First-principles data

| formula | symmetry | system | functional | remark | result | experiment |
|---|---|---|---|---|---|---|
| monoclinic ZnSn7O8 | Cm | - | DFT-LDA | doubtful: the k-points may have missed a band edge, or a crossing of bands | CBM effective mass 0.47 m_0 | - |
| rhombohedral NbNaO3 | R3m | - | SevenNet-l3i5 (machine-learned potential) | - | volume per atom 13 Å3/atom | NbNaO3 (Pbcm): volume = 11.92 Å³/atom (diffraction) |
| trigonal GaSc2N3 | P-3m1 | +2.4% biaxial strain in the (0001) plane | LAK | - | m_h* (harmonic average over directions) 0.651 m_0; energy difference ΔE with respect to the unstrained lattice 19.41 meV atom⁻¹; mean biaxial stress (tension positive) 11.54 GPa | - |
| rock-salt TiN | Fm-3m | - | DFT (PBE) | - | volume per atom 10 Å3/atom | volume = 9.51 Å³/atom (diffraction) |
| cubic ZnTe | F-43m | +2.4% biaxial strain in the (001) plane, other dimensions held | DFT (PBE) | - | calculated band gap 0.8 eV | unstrained ZnTe (zinc blende, F-43m): band gap = 2.25 eV |
| rhombohedral TaLi2SbO6 | R-3 | - | r2SCAN meta-GGA | - | m_h* (harmonic average over directions) 2.175 m_0 | - |
| BiSbTe3 | - | two-dimensional (2D) nanosheet | DFT-LDA | - | m_h* (harmonic average over directions) 0.535 m_0 | - |
| KMgP | P4/nmm | -3% biaxial strain in the (110) plane | GW (G₀W₀@PBE) | - | calculated minimum direct band gap 3.043 eV | - |